At the GGA-PBE level, monoclinic Mg3In2GeO8 (Cm, #8) (remark: doubtful: it includes the strain energy of another functional's geometry) shows a formation enthalpy of -2.05 eV atom⁻¹.

According to GW (G₀W₀@PBE), monoclinic SnGe2SiO8 (C2, #5) (+3% (100) biaxial strain) has a calculated lowest direct bandgap of 5.507 eV.

According to GGA-PBEsol, tetragonal Sr2HfTiO6 (P4/mmm, #123) (at 3 gigapascals) has a relative volume variation of -1.611 %.

At the PET-OMAD-S (machine-learned potential) level, trigonal Y3Sc2GaN6 (P3m1, #156) (remark: without LO-TO splitting) shows a top zone-centre optical mode of 614 cm^-1.

According to rev-vdW-DF2, GaN (P-6m2) (remark: without LO-TO splitting) has a top zone-centre optical mode of 710 cm^-1. As measured, GaN (F-43m) has a highest zone-centre phonon of 552 cm⁻¹.

At the GGA-PBEsol level, tetragonal CoGe3Ni2Si3 (I-4m2, #119) shows a formation enthalpy of -0.34 eV atom⁻¹.

At the PET-OMat-S (machine-learned potential) level, orthorhombic Fe2Co3Au3 (Pmmm, #47) shows a lowest zone-center optical phonon frequency (negative if imaginary) of 68.21 cm^-1.

According to GGA-PBEsol, NaSbTe2 (P4/mmm) has a volume per atom of 29.3 Å³/atom.

At the PBE+rVV10L level, trigonal TiSnS4 (P3m1, #156) (at 1.5 gigapascals) shows a calculated lowest direct bandgap of 0.465 eV.

According to GGA-PBEsol, trigonal HfTaN2 (P-3m1, #164) has an out-of-plane (c-axis) ρλ product of 18.99 10⁻¹⁶ Ω m².

According to PET-OMat-S (machine-learned potential), tetragonal Rb2SrGeI6 (P4/mmm, #123) (at 1.5 gigapascals) has a volume per atom of 44.7 Å³/atom.

At the GGA-PBEsol level, Ag5PS4Cl2 (Amm2) shows a longest Ag bond length in the first coordination shell of 2.593 Å.